Calculated properties

formula; symmetry; case; lab value; theory; remark; result
ordered Sn0.5Ge0.5Se; -; 2D sheet, biaxial in-plane strain ε = +4.8%; -; MACE-MPA-0 (machine-learned potential); -; "energy relative to the unstrained cell 29.73 meV/atom; mean in-plane stress, positive in tension 1.849 N/m"
ordered GaTe0.25Se0.5S0.25; #156; under biaxial strain of -2.4% in the (0001) plane; -; LDA; -; calculated smallest direct gap 0.526 eV
Sn4GeSi7; #8; uniaxial strain ∥ [010]: +1%; -; r²SCAN; -; "lattice constant a 17.98 Å; lattice constant b 4.150 Å; lattice constant c 8.285 Å; density 4.116 g/cm³; mean distance to the nearest neighbour 2.462 Å; shortest distance from Si to its first shell of neighbours 2.369 Å"
ZnHgTe2; P3m1; -; -; r²SCAN; -; volume 31.8 Å³ per atom
NiAgCu2; #119; uniaxial strain ∥ [110]: +2.4%; -; PBEsol; -; volume 12.5 Å³ per atom
zinc-blende indium(III) phosphide; -; +1.5% strain along [110], no Poisson relaxation; -; GFN1-xTB (tight binding); -; "energy relative to the unstrained cell 1.971 meV/atom; uniaxial stress, positive in tension 1.566 GPa"
Sr2MgIrO6; #225; under biaxial strain of -2.4% in the (001) plane; -; PBE; not the ground state; calculated band gap 0.00 eV
γ-CuTi-type TiAg; -; uniaxial strain ∥ [100]: +1.5%; -; LDA; -; calculated band gap 0.00 eV
PtPd2NiSi4; #6; under biaxial strain of -2.4% in the (001) plane; -; PBE; -; volume 14.1 Å³ per atom
VNbSe4; #65; under biaxial strain of +1% in the (001) plane; -; PBE; -; net magnetic moment 0.12 μB per atom
HfTaC2; #166; -; -; PBEsol; -; volume 11.5 Å³ per atom
BiRuO3; #161; under biaxial strain of +2% in the (11-20) plane; -; MACE-MPA-0 (machine-learned potential); -; volume 13.0 Å³ per atom
Mn2AuNiSb2; #189; -; -; PBEsol; -; formation energy 0.20 eV per atom
fcc copper; -; -; volume = 11.49 Å³/atom (180 K, diffraction); WC; -; volume 11.3 Å³ per atom
SnGe6C; P3m1; -; -; PBE; -; density of states within about 0.2 eV of the Fermi level 0.181 states/eV per atom
NaBiS2 (sodium bismuth sulfide); #141; -; -; LDA; -; "lattice constant a 5.576 Å; lattice constant c 11.44 Å; density 5.530 g/cm³; mean distance to the nearest neighbour 2.783 Å; shortest distance from S to its first shell of neighbours 2.781 Å; longest distance from S to its first shell of neighbours 2.938 Å"